| Crystal | Symmetry | System | Method | Remark | Result | experimental value |
|---|---|---|---|---|---|---|
| Ti₄BeN₂ | No. 63 | - | DFT-PBEsol | - | net spin moment 0.00 μB/atom | - |
| Mg4VO5 | C2/m | - | r2SCAN+U+rVV10 | - | largest atomic magnetic moment 2.19 μ_B; magnetization 0.00 T; lowest energy among non-FM spin configurations, referenced to FM -148 meV per magnetic atom | - |
| LiAuI₄ | No. 14 | - | r2SCAN+D4 | - | calculated density 5.80 g/cm3; formation energy ΔE_cp relative to the most competing phases -10 meV per atom | - |
| Fe₅Ge | No. 164 | (112̄0) slab, sites: 1 | RPA, on RPBE's structures | - | E_ads(C) from the RPA 1.34 eV; E_ads(O) from the RPA -1.18 eV; E_ads(C) − E_ads(O) (RPA) 2.52 eV | - |
| GaAl₃N₄ | No. 6 | - | DD-RSH-CAM with spin-orbit coupling | - | computed band gap 5.69 eV | Al0.75Ga0.25N (alloy, wurtzite, P63mc): band gap = 5.25 eV (film, 300 K, deep-UV photoluminescence) |
| Ca₄Zr₃IrV₈O₃₂ | No. 5 | - | DFT-r2SCAN | - | bulk modulus K 134 GPa | - |
| AgSn₂Se₃ | No. 12 | - | r2SCAN+rVV10 | - | net spin moment 0.00 μB/atom | - |
| Zr₂PdSb₃ | No. 115 | (0 0 1) slab | RPBE | - | E_ads(H) from RPBE 0.07 eV; E_ads(S) from RPBE -0.65 eV; ΔE_H* − ΔE_S* (RPBE) 0.72 eV | - |
| Ag₂HgSnTe₂Se₂ | No. 5 | (1 0 0) slab | r2SCAN+rVV10 | - | electron affinity at the semilocal level 4.82 eV; ionization potential (semilocal DFT) 4.96 eV | - |
| 1T-HfSe2 | P-3m1 | - | vdW-DF-cx | - | net spin moment 0.00 μB/atom | - |
| La5RhGa2 | Pbam | - | DFT-r2SCAN | - | calculated density 6.57 g/cm3; formation energy ΔE_cp relative to the most competing phases 6 meV per atom; cohesive energy 4.44 eV atom⁻¹; DOS at E_F 0.88 per eV per atom | - |
| Nb₃GeN | No. 63 | - | DFT-r2SCAN | - | E_form of the lowest-energy stoichiometric antisite pair 4.76 eV | - |
| CuScS₂ | No. 62 | - | DFT-r2SCAN | - | bulk modulus K 84 GPa | - |
| NaBa₃SbO₆ | No. 167 | - | DFT-HSE06 | - | computed band gap 4.74 eV | - |
| AgZn2InTe4 | I-42m | (001) surface | the study of adsorption in HSE06+D4 (starting from r2SCAN+rVV10's structures) | - | E_ads of CO (HSE06+D4) -0.21 eV | - |
| Sr₂Sn | No. 62 | - | DFT-r2SCAN | - | heat of formation -0.75 eV atom⁻¹ | - |
| HfSiTe | No. 129 | - | r2SCAN+D4 | - | heat of formation -0.81 eV atom⁻¹ | - |
| NpRu₂Zn | No. 123 | - | DFT-r2SCAN | - | average energy of a set of vacancies 1.44 eV | - |
| W2C | P-31m | - | DFT-r2SCAN | - | shear modulus G 176 GPa; E-modulus 454 GPa | Young's modulus = 444 GPa (polycrystal, extrapolated to zero porosity from the density dependence) |
| high-temperature BaGeO₃ | - | - | DFT-r2SCAN | - | calculated density 5.00 g/cm3; formation energy ΔE_cp relative to the most competing phases 14 meV per atom; cohesive energy 5.34 eV atom⁻¹ | BaGeO3 (hexagonal): density = 4.73 g/cm³ |
| AgIn4GaSe8 | P-42m | - | r2SCAN+rVV10 | - | hydrogenic donor ionization energy E_D 16.6 meV; hydrogenic donor radius 39.6 angstrom; static permittivity ε_s in the screened Coulomb potential of a point charge 11.0 | - |
| orthorhombic BiFeO₃ | - | - | DFT-HSE06 | - | computed smallest direct gap 3.01 eV | - |
| SrCaAg | No. 12 | - | DFT-r2SCAN | - | bulk modulus K 22 GPa | - |
| LaHfSbO6 | P312 | - | DFT-r2SCAN | - | equilibrium crystal shape (ECS) elongation 1; particle flatness (Wulff model) 1.23; Wulff-averaged surface energy 1.09 J/m²; formation energy of a 5-nanometer particle -2.822 eV atom⁻¹; ECS sphericity 0.92 | - |
| Ga₂Al₄O₈(O₂) | No. 58 | (1 1 0) slab | DFT-r2SCAN | - | E_surf 1.14 J/m² | - |
| ScMoO2 | P2/c | - | DFT-r2SCAN | - | heat of formation -2.38 eV atom⁻¹ | - |
| BaSnO3 | C2/c | (10-1) surface | HSE06, as a correction to r2SCAN | about 1.1 eV less on a face of like energy | electron affinity χ calculated with HSE06 3.65 eV; E_vac − E_VBM (HSE06) 7.56 eV | BaSnO3 (Pm-3m): electron affinity = 3.91 eV, ionisation energy = 7.01 eV |
| SrGeO₃ | No. 14 | - | DFT-HSE06 | - | computed smallest direct gap 5.14 eV | SrGeO3 (cubic perovskite, Pm-3m): smallest direct gap = 3.5 eV |
| In3GaP4 | P-43m | Ag on In's site | the study of a defect (r2SCAN, against HSE06's band edges) | - | mid-gap defect formation energy in the most favourable chemical-potential limit 1.66 eV | - |
| CaTh₂As₃ | No. 71 | - | r2SCAN+rVV10 | - | volume 26.9 Å3/atom | - |
| α-Co₂Si | - | - | DFT-r2SCAN | - | bulk modulus K 235 GPa | - |
| W₃TeO₁₂ | No. 1 | neutral Va_Te, Te-rich limit | r2SCAN+rVV10 | - | defect formation energy 8.80 eV | - |